First-principles data

Q: What does r²SCAN give for Bi2Ga4O9 in Pbam?
A: The bulk modulus K is 104 GPa.
Experimentally, it has a bulk modulus of 102 GPa (synchrotron powder XRD in diamond anvil cell).

Q: What does r²SCAN give for ScAuGe in P63mc?
A: The bulk modulus K is 112 GPa.

Task: estimate the r²SCAN result for La3Ir2Zn3 in Cmcm.
Answer: bulk modulus K 76 GPa

Task: estimate the r²SCAN result for MgAu4In in Cmmm.
Answer: bulk modulus K 111 GPa

Q: What does r2SCAN+rVV10 give for PtSi3P2 in P1?
A: The bulk modulus K is 137 GPa.

Q: What does r²SCAN give for NaAlP2S6 in P-31c?
A: The bulk modulus K is 22 GPa.

Q: What does r²SCAN give for Ta2Ni9Cu in C2/m?
A: The bulk modulus K is 227 GPa.

Task: estimate the r2SCAN+U result for La5Mo2O12 in C2.
Answer: bulk modulus K 136 GPa

Q: What does r2SCAN+rVV10 give for MgAl2GeN4 in Pmn21?
A: The bulk modulus K is 189 GPa.

Task: estimate the r²SCAN result for Ta2Re in P-3m1.
Answer: bulk modulus K 259 GPa

Task: estimate the r²SCAN result for La4CO3 in Cmmm.
Answer: bulk modulus K 123 GPa

Q: What does r2SCAN+U give for GdCuW2O8 in P-1?
A: The bulk modulus K is 103 GPa.

Q: What does r²SCAN give for molybdenum digermanide in P6222?
A: The bulk modulus K is 178 GPa.

Q: What does r²SCAN give for Sc2TeSe2 in Immm?
A: The bulk modulus K is 47 GPa.

Q: What does r²SCAN give for Ba2NiO4 in I4/mmm?
A: The bulk modulus K is 97 GPa.

Task: estimate the r2SCAN+U result for orthorhombic sodium manganese dioxide.
Answer: bulk modulus K 104 GPa

Task: estimate the r2SCAN+rVV10 result for parkerite-type Pd3Bi2Se2 (ISPIN = 1).
Answer: bulk modulus K 67 GPa

Task: estimate the r2SCAN+rVV10 result for Al4Sb3P in I-42m.
Answer: bulk modulus K 64 GPa

Q: What does r²SCAN give for TaNi5Zn2 in P4/mmm?
A: The bulk modulus K is 198 GPa.

Task: estimate the GGA-PBEsol result for TiTaN in P3m1.
Answer: bulk modulus K 247 GPa

Task: estimate the r²SCAN result for CuIr2Te4 in Fd-3m.
Answer: bulk modulus K 87 GPa

Q: What does r²SCAN give for Sr3CaMn2FeO10 in I4mm?
A: The bulk modulus K is 159 GPa.

Q: What does r²SCAN give for Pd6Ag3Te in C2/m?
A: The bulk modulus K is 143 GPa.

Task: estimate the r²SCAN result for magnesium orthotitanate in P4122.
Answer: bulk modulus K 160 GPa
Measurements on Mg2TiO4 (cubic inverse spinel, Fd-3m) find a bulk modulus of 148 GPa (powder, 300 K, high-pressure XRD).

Q: What does r2SCAN+U give for NiMnO2F2 in Cmmm?
A: The bulk modulus K is 179 GPa.

Task: estimate the r²SCAN result for Zr3AlC in Cmcm.
Answer: bulk modulus K 134 GPa

Task: estimate the r²SCAN result for BaGa2GeS6 in P1.
Answer: bulk modulus K 35 GPa

Q: What does GGA-PBEsol give for HfSi2O6 in C2/c?
A: The bulk modulus K is 98 GPa.

Q: What does r²SCAN give for inverse perovskite Sc3InC?
A: The bulk modulus K is 104 GPa.

Task: estimate the r²SCAN result for Sr3Sc2Ge3O12 in Ia-3d.
Answer: bulk modulus K 128 GPa

Task: estimate the r2SCAN+rVV10 result for BiSb3Te3 in R3m.
Answer: bulk modulus K 34 GPa

Task: estimate the r²SCAN result for PrFeCo4 in P-6m2.
Answer: bulk modulus K 135 GPa